Simulation summary

[DFT (r2SCAN)] Sr3LaP3 (Pm-3m): largest atomic moment = 0.01 μB, magnetisation = 0.02 T, size of the spin polarisation at Fermi level = 40 %
[DFT (r2SCAN)] trigonal AlGeSbO₆ (P312, trigonal): density = 6.09 g/cm³, energy above competing phases = 53 meV/atom, cohesive energy = 5.11 eV/atom
[r²SCAN+rVV10] Tl2Sn2S5 (C2/c) (remark: the crystal is unstable): energy to give off solid S = 0.34 eV per S atom
[r²SCAN+rVV10] rhombohedral InSnGeTe (R-3m, rhombohedral): volume = 32.1 Å³ per atom
[hybrid DFT (HSE06)] tetragonal Rb₂AgSe₂ (I4/mmm, tetragonal): calculated least direct gap = 1.61 eV
[DFT (r2SCAN)] hexagonal BaAgGe (P-6m2, hexagonal): bulk modulus = 46 GPa
[DFT (r2SCAN)] monoclinic LaZr₂S₄ (P2/m, monoclinic): formation energy = -2.02 eV per atom
[r²SCAN+rVV10] FeOCl-type ZrNBr: formation energy = -1.90 eV per atom
[r²SCAN+D3] cubic Br (Pm-3m, cubic): net magnetic moment = 0.00 μB per atom
[DFT (r2SCAN)] Co6H (R-3): volume = 9.4 Å³ per atom
[DFT (r2SCAN)] rhombohedral Ba₂SrIrO₆ (R-3, rhombohedral): formation energy = -2.31 eV per atom
[hybrid DFT (HSE06)] orthorhombic AgInSnSe₄ (Imma, orthorhombic): calculated band gap = 0.63 eV [experiment: AgInSnSe4 (tetragonal): band gap 0.94 eV]
[DFT (r2SCAN)] trigonal Ba₃Fe₂TiO₉ (P3m1, trigonal): volume = 12.5 Å³ per atom
[hybrid DFT (HSE06)] SrAl2S4 (Cccm): calculated least direct gap = 5.02 eV
[r²SCAN+rVV10] trigonal Na₂Nb₃Tc₃Te₆ (P3₁, trigonal): net magnetic moment = 0.00 μB per atom
[PBE+U linear response] tetragonal CsCuF₃ (I4/mcm, tetragonal), transition: Néel: Curie-Weiss temperature by linear response = -224 K, magnon bandwidth by linear response = 143 meV, magnon speed by linear response = 83.6 km/s
[hybrid DFT (HSE06)] CsSbB2O6 (Cc): calculated least direct gap = 5.08 eV
[PBEsol+U+V (U and V by linear response)] cubic Ca₃Co₃Fe₂O₁₂ (Ia-3d, cubic), element: Co: largest moment of an atom by PBEsol+U+V = 3.82 μB
[DFT (r2SCAN)] CrO (I4/mmm): net magnetic moment = 0.00 μB per atom
[DFT (r2SCAN)] K2Ir3ZnP4 (C222), no spin: formation energy = -0.55 eV per atom
[GW (G₀W₀@r²SCAN)] monoclinic GaNbO₄ (P2/c, monoclinic): calculated band gap = 4.92 eV
[rev-vdW-DF2] HCl (Cmc21): volume = 18.8 Å³ per atom [experiment: volume 19.77 Å³/atom (diffraction)]
[hybrid DFT (HSE06)] tetragonal NaHF₂ (I4/mcm, tetragonal): net magnetic moment = 0.00 μB per atom
[r²SCAN+rVV10] tetragonal CrTiO₄ (I-4m2, tetragonal) (remark: the magnetic order is undecided): largest atomic moment = 1.75 μB, magnetisation = 0.36 T, size of the spin polarisation at Fermi level = 100 %, lead of parallel spins over the best other order = 1.3 meV per magnetic atom
[DFT (r2SCAN)] tetragonal BaZnPF (P4/nmm, tetragonal): formation energy = -2.11 eV per atom
[r²SCAN+U, fully quasi-harmonic] rhombohedral NiGe(BO₃)₂ (R-3, rhombohedral): mean linear thermal expansion at 300 K in the full quasi-harmonic approximation by r2SCAN+U = 6.4 10⁻⁶/K
[DFT (r2SCAN)] cubic Fe₃Rh (Pm-3m, cubic): volume = 12.9 Å³ per atom
[DFT (r2SCAN)] Sr3RuMoO7 (I4mm) (remark: the magnetic order is undecided): net magnetic moment = 0.21 μB per atom
[hybrid DFT (HSE06)] monoclinic LuOF (P2₁/m, monoclinic): calculated band gap = 6.30 eV
[DFT (r2SCAN)] rhombohedral Cu₂NiCo₃S₈ (R3m, rhombohedral): density = 4.88 g/cm³, energy above competing phases = 75 meV/atom, cohesive energy = 4.02 eV/atom, states at Fermi level = 0.52 per eV per atom
[DFT (r2SCAN)] cubic LuPt₂ (Fd-3m, cubic): formation energy = -1.14 eV per atom
[DFT (r2SCAN)] tetragonal CaCrAs (P4/nmm, tetragonal): formation energy = -0.83 eV per atom